Crystal & Space group & Case & expt. & Method & V/N [Å3/atom] \\
\hline
ScTaC2 & R-3m & +1.6% biaxial strain in the (0001) plane & - & PET-OMAD-S (machine-learned potential) & 11.7 \\
MnGa2Se4 & I-42m & - & MnGa2Se4 (I-4): volume 24.76 Å³/atom (diffraction) & SevenNet-0 (machine-learned potential) & 25.5 \\
WMoS6 & P4/mmm & - & - & DFT (LDA) & 24.5 \\
Ti2NbRu4Al & R-3m & +0.8% biaxial strain parallel to (11-20) & - & DFT-PBE & 14.9 \\
AsSbSeTe2 & Imm2 & - & - & MACE-MPA-0 (machine-learned potential) & 28.1 \\
TlGaBi2 & P4/mmm & +1% biaxial strain parallel to (001) & - & PET-OMAD-S (machine-learned potential) & 27.7 \\
HfSi3C2Ge2 & P3m1 & - & - & DFT-PBE & 15.0 \\
InGaSe2 & I222 & - & - & PET-OMAD-S (machine-learned potential) & 24.4 \\